A neutral Ir self-interstitial (Ir$_{\mathrm{i}}$) in trigonal RuIrBr$_{6}$ in P$\bar{3}$1m (24-atom cell, from the pure elements) was studied in SevenNet-l3i5 (machine-learned potential) (remark: doubtful: it includes the strain energy of another functional's geometry), where its formation energy equals 2.13 eV.

Within optB88-vdW, a θ-Al$_{2}$Cu(101) slab (3.7 Å film) is found to have a density of states N(E) averaged over approximately E$_{F}$ ± 0.2 eV of 0.503 states/eV per atom.

A sheet of GaGeTe was studied in DFT-PBE, where its cell parameter a equals 4.116 Å and its height difference Δz between the highest and lowest atoms equals 8.307 Å.

Within rVV10, a sheet of SnO in Pnma (2 layers) is found to have an average nearest-neighbour interatomic distance of 2.163 Å, a height difference Δz between the highest and lowest atoms of 8.650 Å and an average spacing between neighboring layers of 5.957 Å.

Within DFT-PBE, cubic Tl$_{2}$WCl$_{6}$ in Fm$\bar{3}$m is found to have a cell volume per atom of 28.4 Å^3/atom.

monoclinic In$_{2}$GaAl$_{3}$As$_{6}$ in C2/m was studied in DFT (LDA), where its calculated E$_{gap}$ equals 0.00 eV.

BN in P-6m2 was studied in HSE06@PBE, where its calculated largest eigenvalue gap in the neighborhood of the Fermi level equals 5.662 eV and its calculated ε(lowest unoccupied) − ε(highest occupied) equals 5.662 eV. Experimentally, it has an optical gap of 6.04 eV (deep-UV cryogenic micro-photoluminescence of the exciton).

GaAlN2 in P3m1 was studied in DFT (LDA), where its calculated E$_{gap}$ equals 2.58 eV.

Ti6AlInN2 in P4/mmm was studied in MACE-MPA-0 (machine-learned potential), where its Ti$_{3}$AlN–Ti$_{3}$InN mixing energy (Pm$\bar{3}$m endmembers as reference) equals 1.919 meV/atom.

Within DFT-PBE, the (100) surface of ZrGe in Pnma (14.2 Å film) is found to have a density of states N(E) averaged over approximately E$_{F}$ ± 0.2 eV of 0.523 states/eV per atom.

Within DFT-PBEsol, a Bi substitutional on Te (Bi$_{\mathrm{Te}}$) in zinc-blende CdTe in F$\bar{4}$3m (1 in 16) is found to have a cell parameter a of 6.498 Å, a mean dopant–neighbour distance over the 4 closest atoms of 2.813 Å and a relative change in volume per atom of 0.281 %.

tetragonal Co$_{2}$ZnSn in P4/mmm was studied in RPBE, where its net magnetization equals 0.12 μB per atom.

Within PET-OMat-S (machine-learned potential), the (110) surface of TaVRu2 in P4/mmm (4.1 Å film) is found to have a γ$_{surf}$ of 2.55 J/m2.

Within PBE+D3(BJ), a wurtzite AlP(10$\bar{1}$0) slab (16.7 Å film) is found to have a conduction band minimum below the vacuum level of 3.75 eV.

a monoclinic InGa$_{3}$P$_{4}$(010) slab in Cm (7.8 Å film) was studied in PBE+D3(BJ), where its calculated E$_{gap}$ equals 1.25 eV.

Within DFT-r2SCAN, orthorhombic AlB$_{3}$P$_{2}$Sb$_{2}$ in Cmm2 is found to have a cell parameter a of 7.166 Å, a cell parameter along the b axis of 7.327 Å and a c of 5.196 Å.

Within DFT-PBEsol, a tetragonal PtCoGeSi(110) slab in P4mm (7.0 Å film) is found to have a γ$_{surf}$ of 1.01 J/m2.

Within DFT-PBEsol, the (11-20) surface of Hf2N2S in P63/mmc (3.6 Å film) is found to have an average nearest-neighbour interatomic distance of 2.114 Å, a distance between the top and bottom atomic planes of the slab of 2.472 Å and a shortest interatomic distance of 2.003 Å.

Within DFT-PBEsol, a neutral Pt antisite on the In site (Pt$_{\mathrm{In}}$) (7-fold site) in cubic Pt$_{3}$In$_{7}$ in Im$\bar{3}$m (40-atom cell) is found to have a density of states N(E) averaged over approximately E$_{F}$ ± 0.4 eV of 0.338 states/eV per atom.

Within DFT-PBEsol, a hexagonal RhCo(11$\bar{2}$0) slab in P$\bar{6}$m2 (5.3 Å film) is found to have a density of states N(E) averaged over approximately E$_{F}$ ± 0.2 eV of 1.363 states/eV per atom, a near-E$_{F}$ spin polarization of -54.65 % and a largest single-site spin moment (m$_{max}$) of 2.070 μ_B.

A B substitutional on C (B$_{\mathrm{C}}$) (site 4 of 4) in monoclinic Sn$_{2}$Si$_{3}$C$_{4}$Ge in Cm (1 in 12) was studied in DFT-PBEsol, where its density of states N(E) averaged over approximately E$_{F}$ ± 0.4 eV equals 0.096 states/eV per atom.

Within r2SCAN+rVV10, trigonal PbCdSSe in P3m1 is found to have a calculated min. direct gap of 1.197 eV.

Rb2Cs2Se3S3 in Cm was studied in PET-MAD-S 1.6 (machine-learned potential), where its cell volume per atom equals 34.5 Å^3/atom.

Within DFT-PBEsol, a neutral As antisite on the Ga site (As$_{\mathrm{Ga}}$) (site 3 of 5) in monoclinic Ga$_{5}$PAs$_{2}$Sb$_{2}$ in Cm (30-atom cell) (remark: doubtful) is found to have a total spin magnetic moment of the cell of 0.445 μ_B and a largest single-site spin moment (m$_{max}$) of 0.075 μ_B.